Calculated properties

[DFT-PBE] rock salt BaS: Poisson's ratio (Hill) = 0.256, longitudinal acoustic velocity (polycrystalline average) = 4.206 km s⁻¹, isotropic aggregate VS = 2.410 km s⁻¹, θD from the mean sound velocity = 247.7 K
[DFT-PBEsol] rock-salt TlBr in Fm-3m: Poisson's ratio (Hill) = 0.345, longitudinal acoustic velocity (polycrystalline average) = 2.157 km s⁻¹, isotropic aggregate VS = 1.050 km s⁻¹, θD from the mean sound velocity = 107.3 K; vs measured: TlBr (CsCl type, Pm-3m): Poisson's ratio 0.323 (single crystal, 298 K, Hill average of single-crystal constants, ultrasonic pulse), longitudinal speed of sound 2.133 km/s (single crystal, 293 K, Hill average of single-crystal constants, ultrasonic pulse), transverse speed of sound 1.096 km/s (single crystal, 298 K, Hill average of single-crystal constants, ultrasonic pulse); TlBr (Pm-3m): Debye temperature 114 K (from elastic constants)
[DFT-PBEsol] sphalerite (SZn): Poisson's ratio (Hill) = 0.311, longitudinal acoustic velocity (polycrystalline average) = 5.462 km s⁻¹, isotropic aggregate VS = 2.860 km s⁻¹, θD from the mean sound velocity = 355.9 K; vs measured: Poisson's ratio 0.29 (sphalerite, CVD material), longitudinal speed of sound 5.36 km/s (sphalerite), transverse speed of sound 2.776 km/s (295 K, Voigt-Reuss-Hill average of measured elastic constants), Debye temperature 340 K (β (cubic), single crystal)
[DFT-PBEsol] CsAu intermetallic in Pm-3m, No. 221: Poisson's ratio (Hill) = 0.271, longitudinal acoustic velocity (polycrystalline average) = 1.850 km s⁻¹, isotropic aggregate VS = 1.037 km s⁻¹, θD from the mean sound velocity = 104.3 K; vs measured: Debye temperature 72 K (CsCl type, from Moessbauer data, at 1 bar, Au-197 Moessbauer)
[DFT-PBEsol] B2 OsSi: Poisson's ratio (Hill) = 0.305, longitudinal acoustic velocity (polycrystalline average) = 5.958 km s⁻¹, isotropic aggregate VS = 3.157 km s⁻¹, θD from the mean sound velocity = 450.4 K
[DFT-PBEsol] gallium arsenide (GaAs): Poisson's ratio (Hill) = 0.242, Vickers hardness (empirical model) = 6.523 GPa, longitudinal acoustic velocity (polycrystalline average) = 4.899 km s⁻¹, isotropic aggregate VS = 2.858 km s⁻¹, θD from the mean sound velocity = 333.3 K; vs measured: Poisson's ratio 0.24, Knoop hardness 750 kgf/mm², or 7.35 GPa (300 K), longitudinal speed of sound 5.24 km/s, transverse speed of sound 3.35 km/s (300 K), Debye temperature 344 K (zincblende, 300 K)
[PET-OMAD-S (machine-learned potential)] zinc blende MgS: Poisson's ratio (Hill) = 0.357, longitudinal acoustic velocity (polycrystalline average) = 6.183 km s⁻¹, isotropic aggregate VS = 2.918 km s⁻¹, θD from the mean sound velocity = 346.1 K
[DFT-PBEsol] LiGa intermetallic in Fd-3m, No. 227: Poisson's ratio (Hill) = 0.228, longitudinal acoustic velocity (polycrystalline average) = 4.545 km s⁻¹, isotropic aggregate VS = 2.696 km s⁻¹, θD from the mean sound velocity = 364.0 K
[DFT-PBEsol] rock salt SeSr in Fm-3m, No. 225: Poisson's ratio (Hill) = 0.235, longitudinal acoustic velocity (polycrystalline average) = 4.264 km s⁻¹, isotropic aggregate VS = 2.510 km s⁻¹, θD from the mean sound velocity = 266.9 K
[DFT-PBEsol] K2Te in Fm-3m: Poisson's ratio (Hill) = 0.296, longitudinal acoustic velocity (polycrystalline average) = 3.042 km s⁻¹, isotropic aggregate VS = 1.638 km s⁻¹, θD from the mean sound velocity = 154.6 K
[DFT-PBE] rock salt ClLi in Fm-3m, No. 225: Poisson's ratio (Hill) = 0.236, longitudinal acoustic velocity (polycrystalline average) = 5.352 km s⁻¹, isotropic aggregate VS = 3.146 km s⁻¹, θD from the mean sound velocity = 403.2 K; vs measured: Poisson's ratio 0.217 (rock salt, 300 K, Hill average of single-crystal constants, ultrasonic pulse), longitudinal speed of sound 5.256 km/s (rock salt, 295 K, Hill average of single-crystal constants, ultrasonic pulse), transverse speed of sound 3.052 km/s (rock salt, 295 K, Hill average of single-crystal constants, ultrasonic pulse), Debye temperature 429 K (NaCl structure, from elastic constants, near 0 K)
[DFT-PBEsol] full-Heusler Fe2GaV: Poisson's ratio (Hill) = 0.272, longitudinal acoustic velocity (polycrystalline average) = 7.045 km s⁻¹, isotropic aggregate VS = 3.941 km s⁻¹, θD from the mean sound velocity = 583.0 K
[DFT-r2SCAN] TiTaCu2 intermetallic in Pmmm, No. 47: Poisson's ratio (Hill) = 0.354, longitudinal acoustic velocity (polycrystalline average) = 4.772 km s⁻¹, isotropic aggregate VS = 2.266 km s⁻¹, θD from the mean sound velocity = 312.0 K
[PW91] ZrHf3N4 in Pm-3m: Poisson's ratio (Hill) = 0.254, longitudinal acoustic velocity (polycrystalline average) = 6.301 km s⁻¹, isotropic aggregate VS = 3.620 km s⁻¹, θD from the mean sound velocity = 525.7 K
[DFT-PBEsol] NaCl-type HNa: Poisson's ratio (Hill) = 0.170, longitudinal acoustic velocity (polycrystalline average) = 5.951 km s⁻¹, isotropic aggregate VS = 3.753 km s⁻¹, θD from the mean sound velocity = 513.3 K
[DFT-PBEsol] CoSSb in P213, No. 198: Poisson's ratio (Hill) = 0.221, longitudinal acoustic velocity (polycrystalline average) = 5.915 km s⁻¹, isotropic aggregate VS = 3.539 km s⁻¹, θD from the mean sound velocity = 463.9 K; vs measured: CoSSb (orthorhombic Pbca): Debye temperature 426 K (single crystal, calorimetric, heat capacity); CoSSb (phase not stated): longitudinal speed of sound 5878 m/s, or 5.878 km/s (ultrasonic), transverse speed of sound 3542 m/s (ultrasonic)
[DFT-PBE] rock-salt HfC in Fm-3m: Poisson's ratio (Hill) = 0.193, longitudinal acoustic velocity (polycrystalline average) = 6.217 km s⁻¹, isotropic aggregate VS = 3.835 km s⁻¹, θD from the mean sound velocity = 541.3 K; vs measured: Poisson's ratio 0.18 (298 K), Debye temperature 552 K (NaCl type, from elastic constants)
[DFT-PBEsol] half-Heusler TiPtGe in F-43m, at 12 GPa: Poisson's ratio (Hill) = 0.357, longitudinal acoustic velocity (polycrystalline average) = 5.414 km s⁻¹, isotropic aggregate VS = 2.550 km s⁻¹, θD from the mean sound velocity = 337.4 K
[DFT-PBEsol] cristobalite-type GeO2 in P41212, No. 92 (remark: doubtful): Poisson's ratio (Hill) = 0.071; vs measured: GeO2 (amorphous): Poisson's ratio 0.21
[DFT-PBEsol] alpha′-Ag3In, pressurized to 2.5 GPa: Poisson's ratio (Hill) = 0.382, longitudinal acoustic velocity (polycrystalline average) = 3.885 km s⁻¹, isotropic aggregate VS = 1.699 km s⁻¹, θD from the mean sound velocity = 220.7 K
[DFT-PBEsol] rock-salt SrS in Fm-3m, at 2 GPa: Poisson's ratio (Hill) = 0.250, longitudinal acoustic velocity (polycrystalline average) = 5.359 km s⁻¹, isotropic aggregate VS = 3.092 km s⁻¹, θD from the mean sound velocity = 346.6 K
[DFT-r2SCAN] AuAlGa intermetallic in F-43m, No. 216, superlattice, 1/1 stacking: Poisson's ratio (Hill) = 0.371, longitudinal acoustic velocity (polycrystalline average) = 4.111 km s⁻¹, isotropic aggregate VS = 1.859 km s⁻¹, θD from the mean sound velocity = 236.9 K
[DFT-PBEsol] TaW3 intermetallic in Cmmm, No. 65: Poisson's ratio (Hill) = 0.304, longitudinal acoustic velocity (polycrystalline average) = 4.974 km s⁻¹, isotropic aggregate VS = 2.637 km s⁻¹, θD from the mean sound velocity = 347.6 K
[PET-OMAD-S (machine-learned potential)] beta-AlNi: Poisson's ratio (Hill) = 0.325, longitudinal acoustic velocity (polycrystalline average) = 6.262 km s⁻¹, isotropic aggregate VS = 3.186 km s⁻¹, θD from the mean sound velocity = 467.8 K; vs measured: Poisson's ratio 0.31 (CsCl type (B2))
[DFT-PBEsol] Mo: Poisson's ratio (Hill) = 0.304, longitudinal acoustic velocity (polycrystalline average) = 6.582 km s⁻¹, isotropic aggregate VS = 3.492 km s⁻¹, θD from the mean sound velocity = 467.4 K; vs measured: Poisson's ratio 0.32 (isotropic), longitudinal speed of sound 6250 m/s (bcc), transverse speed of sound 3510 m/s, Debye temperature 450 K (bcc)
[DFT-PBEsol] B2 IrAl in Pm-3m, at 5 GPa: Poisson's ratio (Hill) = 0.323, longitudinal acoustic velocity (polycrystalline average) = 5.492 km s⁻¹, isotropic aggregate VS = 2.811 km s⁻¹, θD from the mean sound velocity = 397.5 K
[DFT-PBEsol] NaCl-type CaSe: Poisson's ratio (Hill) = 0.228, longitudinal acoustic velocity (polycrystalline average) = 5.021 km s⁻¹, isotropic aggregate VS = 2.982 km s⁻¹, θD from the mean sound velocity = 334.6 K
[PET-OMAD-S (machine-learned potential)] antiperovskite Sr3NSb in Pm-3m: Poisson's ratio (Hill) = 0.162, longitudinal acoustic velocity (polycrystalline average) = 4.716 km s⁻¹, isotropic aggregate VS = 2.996 km s⁻¹, θD from the mean sound velocity = 326.9 K
[DFT-r2SCAN] cesium silver bismuth bromide (Cs2AgBiBr6) in Fm-3m, No. 225: Poisson's ratio (Hill) = 0.329, longitudinal acoustic velocity (polycrystalline average) = 2.794 km s⁻¹, isotropic aggregate VS = 1.411 km s⁻¹, θD from the mean sound velocity = 142.0 K
[DFT-PBEsol] vacancy-ordered double perovskite Cl6Cs2Pt in Fm-3m, No. 225: Poisson's ratio (Hill) = 0.259, longitudinal acoustic velocity (polycrystalline average) = 2.214 km s⁻¹, isotropic aggregate VS = 1.264 km s⁻¹, θD from the mean sound velocity = 135.4 K
[DFT-PBEsol] B1 INa: Poisson's ratio (Hill) = 0.273, longitudinal acoustic velocity (polycrystalline average) = 2.809 km s⁻¹, isotropic aggregate VS = 1.569 km s⁻¹, θD from the mean sound velocity = 162.7 K; vs measured: Poisson's ratio 0.28, longitudinal speed of sound 2.731 km/s (NaCl structure, polycrystal, derived from elastic constants and density, VRH average), transverse speed of sound 1.518 km/s (NaCl structure, polycrystal, derived from elastic constants and density, VRH average), Debye temperature 164 K (cubic, single crystal)
[DFT-PBEsol] antifluorite Li2Se in Fm-3m, +0.5% biaxial strain in the (001) plane: Poisson's ratio (Hill) = 0.191, longitudinal acoustic velocity (polycrystalline average) = 4.892 km s⁻¹, isotropic aggregate VS = 3.023 km s⁻¹, θD from the mean sound velocity = 381.2 K